First-principles data

Q: What does AM05 give for MnFeNi<sub>4</sub>Ga<sub>2</sub> (P4/mmm) (uniaxially strained by +3% along [001], zero transverse strain) (remark: doubtful: the result may owe much to the strain of another method's geometry)?
A: The DOS near E<sub>F</sub> (about ±0.2 eV) is 0.877 states/eV per atom.

Task: estimate the revTPSS result for MgCd<sub>2</sub>Hg<sub>2</sub>S<sub>5</sub> (R3m) (under 6 GPa pressure).
Answer: average electron effective mass 0.10 m_0

Task: estimate the mBEEF result for PdPtNiGa (P4/nmm).
Answer: DOS near E<sub>F</sub> (about ±0.2 eV) 0.886 states/eV per atom

Task: estimate the HSE06 result for LiAlSiGeO<sub>6</sub> (P2) (+1% (010) biaxial strain).
Answer: V/N 14 Å³/atom

Experiment gives PbSb2O6 (P-31m) an optical gap of 3.54 eV (taking the edge as indirect, at an unstated temperature, by diffuse reflectance, on a powder).
Q: What does PBE0@PBE give for PbSb2O6 (P-31m) (-4.5% biaxial strain in the (0001) plane, other dimensions held)?
A: The theoretical E<sub>gap</sub> is 4.3 eV.

Q: What does PBEsol give for GaAlPSb (Pmc21) (on the lattice of GaAlAsSb) (remark: doubtful: the gap is so narrow that the bands may be crossed or inverted)?
A: The theoretical E<sub>gap</sub> is 0.1 eV.

Q: What does PET-OMat-S (machine-learned potential) give for V<sub>3</sub>Pd<sub>2</sub>Pt (P4/mmm) (uniaxial strain ε = +2.4% along [110])?
A: The V/N is 14 Å³/atom.

Q: What does HSE06 give for TaCo4Al5 (P4/mmm)?
A: The bulk modulus is 192 GPa.

Q: What does HSE06 give for Mg2CdHg2Te5 (F222)?
A: The crystal density is 5.745 g/cm³ and the average nearest-neighbor distance is 2.815 Å.

Q: What does MACE-MPA-0 (machine-learned potential) give for BaRhTeO<sub>6</sub> (P312)?
A: The G<sub>H</sub> is 35.96 GPa, the isotropic Young's modulus in the Voigt–Reuss–Hill (VRH) scheme is 94.67 GPa, the c<sub>11</sub> is 173.0 GPa, the c<sub>12</sub> is 82.58 GPa, the c<sub>13</sub> is 45.90 GPa and the c<sub>33</sub> is 111.6 GPa.

Q: What does PBEsol give for V2MoCrN4 (P-6m2)?
A: The formation enthalpy is -1.0 eV/atom.

Q: What does r2SCAN give for InBNP (C2/m)?
A: The directionally averaged hole effective mass (harmonic mean) is 0.420 m_0.

Q: What does r²SCAN+D4 give for Al<sub>3</sub>PAs<sub>2</sub> (Immm)?
A: The V/N is 17 Å³/atom.

Task: estimate the PET-OMat-S (machine-learned potential) result for ordered ZnS<sub>0.5</sub>Se<sub>0.5</sub> (Cm) (ordered Cm structure with 44% unlike-atom pairs).
Answer: formation enthalpy -0.8 eV/atom

Task: estimate the PBEsol result for Fe2CoNiGe8 (Immm) (+0.8% biaxial strain in the (010) plane).
Answer: DOS near E<sub>F</sub> (about ±0.4 eV) 0.395 states/eV per atom, DOS spin polarization near E<sub>F</sub> 21.25 %, maximum local spin moment 0.654 μB, strain energy per atom 2.026 meV per atom and average in-plane normal stress (+ tensile, − compressive) 2.372 GPa

Task: estimate the r2SCAN result for Bi<sub>2</sub>GeO<sub>5</sub> (Cmc2<sub>1</sub>).
Answer: formation enthalpy -1.6 eV/atom

Q: What does HSE06+D3 give for HgInTeI (P3m1) (-1.6% biaxial strain in the (0001) plane)?
A: The average electron effective mass is 0.15 m_0.

Q: What does PBEsol give for Nb<sub>2</sub>NiPt (P2/m) (+0.75% (001) biaxial strain)?
A: The V/N is 15 Å³/atom.

Q: What does PBEsol give for Nb3Ni4 (I4/mmm) (-0.75% biaxial strain in the (110) plane)?
A: The DOS near E<sub>F</sub> (about ±0.2 eV) is 0.701 states/eV per atom, the strain energy per atom is 2.136 meV per atom and the average in-plane normal stress (+ tensile, − compressive) is -2.928 GPa.

Q: What does r2SCAN give for Ag3AlGa2S6 (P31c)?
A: The directionally averaged hole effective mass (harmonic mean) is 0.608 m_0.

Q: What does AM05 give for Ta3Mn7FeAl (P3m1)?
A: The net magnetization is 0.2 μB per atom.

Q: What does PBEsol give for Ta<sub>8</sub>Co<sub>3</sub>NiAl<sub>12</sub> (R-3m) (under 7.5 GPa pressure)?
A: The V/N is 14 Å³/atom.

Task: estimate the r2SCAN result for CsBrF<sub>6</sub> (R-3m).
Answer: theoretical E<sub>gap</sub> 4.1 eV

Task: estimate the TM result for ScTiPbN (P-3m1) (ordered P-3m1 structure with 17% unlike-atom pairs) (remark: doubtful: it includes the strain energy of another functional's geometry).
Answer: formation enthalpy -1.1 eV/atom